Computed values

With r²SCAN+rVV10, we obtain for CsLiCr2As2 in P4/nmm a volume per atom of 22.8 Å3/atom.

Calculations on tetragonal Sr₂CrOsO₅ in I4mm with r2SCAN meta-GGA yield a volume per atom of 13.1 Å3/atom.

Calculations on monoclinic ordered SbTe₀.₅S₀.₅ in P2₁/m with vdW-DF-cx yield a volume per atom of 28.9 Å3/atom.

Calculations on trigonal VCoP₂ in P3̄m1 with r2SCAN meta-GGA yield a volume per atom of 13.0 Å3/atom.

Calculations on hexagonal Hg₃AsSe₄Br in P6₃mc with r²SCAN+rVV10 yield a volume per atom of 27.4 Å3/atom.

With r2SCAN meta-GGA, we obtain for Ta3Pt in Pm-3n a volume per atom of 17.2 Å3/atom.

Calculations on triclinic Li₂ZnB₂O₅ in P1 with r2SCAN meta-GGA yield a volume per atom of 9.7 Å3/atom.

As measured, Cu(OH)F (P21/c) has a volume of 9.87 Å³/atom (diffraction). Calculations on Cu(OH)F in P21/c with PBE0 yield a volume per atom of 9.9 Å3/atom.

With r²SCAN+rVV10, we obtain for rhombohedral Li₃Lu₂As₃ in R3̄m a volume per atom of 18.1 Å3/atom.

Calculations on hexagonal CrCuGa in P6₃/mmc with r2SCAN meta-GGA yield a volume per atom of 13.7 Å3/atom.

With r2SCAN meta-GGA, we obtain for rhombohedral cesium strontium trifluoride in R3̄c a volume per atom of 21.4 Å3/atom.

In the lab, Sr2Mn2O5 (Pbam) shows a volume of 12.58 Å³/atom (diffraction). With r2SCAN meta-GGA, we obtain for Sr2Mn2O5 in Pbam a volume per atom of 12.5 Å3/atom.